Computed values

* SnCu2Te3 (Imm2), at 2 GPa: DFT-HSE06 mean atomic volume 27.9 A^3/atom
* γ-GaSe (R3m), +1.6% uniaxial strain along [1-100]: PET-OMat-S+D3(BJ) (machine-learned potential) mean atomic volume 24.7 A^3/atom [experiment: unstrained GaSe (P63/mmc): volume 24.24 Å³/atom (diffraction)]
* PbMg5Se4Te2 (P3m1): PET-OMat-S (machine-learned potential) mean atomic volume 31.4 A^3/atom
* Ta2Co2AlAs (Pmn21): DFT-PBEsol mean atomic volume 15.2 A^3/atom